PBE+D3(BJ) run on BiSbSe2Te (R3m), sheet, 2 layers finished: VBM depth below vacuum = 5.30 eV
DFT (PBEsol) run on BaRhAgAs2 (I-4m2), (100)-oriented surface, t_film = 4.4 Å finished: electronic DOS in a window of about ±0.2 eV centered on the Fermi energy = 0.553 states/eV per atom
PET-OMat-S (machine-learned potential) run on ordered In0.2Al0.8 (I4/mmm) finished: average volume per atom = 18.7 Å³/atom
r²SCAN+rVV10 run on Bi4Sb2Te9 (P-1), Sn_{Sb} defect, site fraction 1/4 finished: unit-cell edge length a = 4.345 angstrom, length of lattice vector b = 10.74 angstrom, cell parameter along the c axis = 11.52 angstrom, mean distance between the dopant and its 6 nearest neighbours = 3.103 angstrom, volumetric strain based on volume per atom = -0.572 %
DFT (r2SCAN) run on SnSi2 (P3m1), Sb substituting for Sn (site 1 of 4), 1 in 12 finished: electronic DOS in a window of about ±0.4 eV centered on the Fermi energy = 0.181 states/eV per atom
DFT (PBEsol) run on ordered Ge0.5Si0.5O2 (Cmmm), -1% biaxial strain in the (001) plane, {001} in the parent tetragonal cell finished: unit-cell edge length a = 6.001 angstrom, length of lattice vector b = 6.067 angstrom, cell parameter along the c axis = 2.802 angstrom
WC run on hcp Ag, (0001)-oriented surface, t_film = 9.5 Å (remark: doubtful: the k-mesh, or the interpolation on it, may be too coarse) finished: work function Φ = 4.54 eV; vs experiment: Ag (Fm-3m): work function 4.52 eV
AM05 run on Ge2Sb2Te5 (Cm), (010) surface, 9.0 Å film (remark: doubtful) finished: work function Φ = 4.52 eV; vs experiment: Ge2Sb2Te5 (metastable rock salt, Fm-3m): work function 5.1 eV (film, (111) face, laser photoemission)
PBE+D3(BJ) run on Na2H6SnO6 (R-3), two-dimensional crystal, number of layers: 2 finished: computed smallest valence-to-conduction band gap at the same k-point = 3.676 eV
DFT (r2SCAN) run on Pd3Cu3In2 (Pmm2), Au_{Cu} defect (site 3 of 3), 8.33% Au-doped finished: electronic DOS in a window of about ±0.4 eV centered on the Fermi energy = 0.317 states/eV per atom
MACE-MPA-0 (machine-learned potential) run on ordered Ta0.25Nb0.75O2 (Cmmm) (remark: without LO-TO splitting) finished: ω_max(Γ) = 628 cm-1
PW91 run on ilmenite MgSnO3, Ta_{Sn} defect, site fraction 1/8 (remark: doubtful: it includes the strain energy of another functional's geometry) finished: substitutional energy = -2.62 eV
DFT (PBEsol) run on Fe5CoNi4 (P2/m) finished: shortest interatomic distance = 2.461 angstrom
DFT (r2SCAN) run on Ag2AlGaAs2I2 (C2) finished: computed band gap = 1.02 eV
PET-OMat-S (machine-learned potential) run on BaCuZnAs2 (I-4m2), Sr_{Ba} defect, site fraction 1/5 finished: substitutional energy = 0.18 eV
HSE06@PBE run on YTeCl (P63mc), (11-20)-oriented surface, t_film = 4.2 Å finished: computed smallest valence-to-conduction band gap at the same k-point = 2.926 eV
PW91 run on E-phase TiNiSi, (010)-oriented surface, t_film = 3.7 Å finished: work function Φ = 4.19 eV
DFT (PBE) run on GeSb2SeTe3 (R3m), neutral Sb_{i} defect, calculated in a cell of 28 atoms finished: max. displacement of host atoms = 0.743 angstrom
DFT (PBEsol) run on ZrWO4 (Pc) finished: computed band gap = 0.00 eV
DFT (LDA) run on InAlO3 (P63/mmc), (10-10)-oriented surface, t_film = 5.6 Å (remark: doubtful: it includes the strain energy of another functional's geometry) finished: surface energy σ = 1.10 J m-2
AM05 run on TaTi3Zn2Si2 (Fmm2) finished: electronic DOS in a window of about ±0.4 eV centered on the Fermi energy = 0.649 states/eV per atom, ΔE_mix vs. Pmmm Ti2ZnSi and Pmmm Ta2ZnSi = -10.02 meV/atom
revPBE run on GaAlN2 (P3m1), (11-20) surface, 6.3 Å film finished: CBM depth below vacuum = 3.25 eV
RPBE run on BaAl4 (I4/mmm) finished: electronic DOS in a window of about ±0.2 eV centered on the Fermi energy = 0.267 states/eV per atom
r²SCAN+rVV10 run on ZrPtSb2Br2 (Pm), two-dimensional crystal, number of layers: 2 finished: computed band gap = 0.00 eV
DFT (PBE) run on Si2CN4 (Aea2), neutral H_{i} defect, vs. pure elements, 28 atoms/cell finished: formation energy = 2.71 eV
DFT (PBEsol) run on ordered Mg0.2Zn0.8O (Imm2), Fe_{Zn} defect (site 2 of 2), 12.5% Fe-doped finished: unit-cell edge length a = 3.236 angstrom, length of lattice vector b = 16.15 angstrom, cell parameter along the c axis = 4.553 angstrom, mean distance between the dopant and its 4 nearest neighbours = 1.959 angstrom, volumetric strain based on volume per atom = 0.460 %
WC run on HfZrS3O (Amm2), F_{O} defect, site fraction 1/4 finished: electronic DOS in a window of about ±0.4 eV centered on the Fermi energy = 0.133 states/eV per atom
DFT (PBEsol) run on SnSi3CGe3 (Cm) finished: Debye temperature (elastic) = 435.1 K
PET-OMat-S+D3(BJ) (machine-learned potential) run on ordered In0.25Al0.75N (Cm), neutral V_{N} defect (site 3 of 4), vs. pure elements, 32 atoms/cell finished: formation energy = 2.22 eV
DFT (PBEsol) run on Ni2GaAs (Pmn21), (100)-oriented surface, t_film = 6.9 Å finished: nearest-neighbor distance averaged over all atoms = 2.315 angstrom, film thickness (nucleus to nucleus) = 5.516 angstrom, shortest interatomic distance = 2.281 angstrom
DFT (PBE) run on TiSiGe (P2/c), (001)-oriented surface, t_film = 6.0 Å (remark: doubtful: it includes the strain energy of another functional's geometry) finished: surface energy σ = 1.62 J m-2
DFT (PBEsol) run on SnPbPBr (P2/m) finished: unit-cell edge length a = 7.178 angstrom, length of lattice vector b = 4.172 angstrom, cell parameter along the c axis = 7.699 angstrom, calculated density = 6.628 g/cm3, nearest-neighbor distance averaged over all atoms = 2.905 angstrom, lattice parameter β (conventional cell) = 108.3 deg